{"formula": "CaCo2P2", "sg": "I4/mmm, #139", "xc": "DFT (PBEsol)", "magnetic moment [μB per atom]": 0.21}
{"formula": "Cr2Si2Te5S", "case": "nanosheet", "xc": "rSCAN", "magnetic moment [μB per atom]": 0.60}
{"formula": "CoCu3", "sg": "P4/mmm, #123", "case": "(1 1 0) slab, film thickness 3.5 Å", "xc": "DFT-LDA", "magnetic moment [μB per atom]": 0.47}
{"formula": "FeCoP", "sg": "Pnma, #62", "xc": "DFT (PBEsol)", "magnetic moment [μB per atom]": 0.67}
{"formula": "C38-type manganese aluminum germanide", "case": "(1 0 0) slab, film thickness 3.8 Å", "xc": "DFT-LDA", "magnetic moment [μB per atom]": 1.06}
{"formula": "NiCu", "sg": "C2/m, #12", "case": "(1 1 0) slab, film thickness 9.6 Å", "xc": "DFT (PBE)", "magnetic moment [μB per atom]": 0.18}
{"formula": "CrTaN2", "sg": "Cm", "xc": "DFT (PBEsol)", "remark": "not the ground state", "magnetic moment [μB per atom]": 0.42}
{"formula": "RhCo", "case": "(100)-cut slab, thickness ≈ 8 Å, indexed as {0001} in the underlying hexagonal cell, Ni substituted for the outermost Co", "xc": "DFT (r2SCAN)", "magnetic moment [μB per atom]": 1.21}
{"formula": "tetragonal diiron boride", "sg": "I4/mcm, #140", "xc": "DFT (PBEsol)", "magnetic moment [μB per atom]": 1.16, "experimental value": "net moment 1.27 μB/atom (at a low temperature, by magnetometry, on a single crystal)"}
{"formula": "dhcp Co", "sg": "P63/mmc", "xc": "AM05", "magnetic moment [μB per atom]": 1.57, "experimental value": "Co (close-packed): saturation moment per atom 1.7 μB"}
{"formula": "MnNiZn2", "sg": "P4/mmm, #123", "case": "(1 1 0) slab, film thickness 5.6 Å", "xc": "DFT-LDA", "magnetic moment [μB per atom]": 0.73}
{"formula": "Fe2AsI", "sg": "P4mm", "case": "sheet, 2 layers", "xc": "PBE+rVV10L", "magnetic moment [μB per atom]": 1.22}